Computed values

In experiments on bulk Ge2SSe (alloy, Pnma), the smallest direct gap is 1.38 eV (polarised absorption and photoreflectance).
Task: estimate the LAK result for a free-standing 2D crystal of Ge2SSe (#11) (thickness 1 layer).
Answer: theoretical smallest direct gap 1.774 eV

Q: What does DFT-LDA give for a sheet of InGaS2 (R3m) (4 layers)?
A: The theoretical smallest direct gap is 0.803 eV.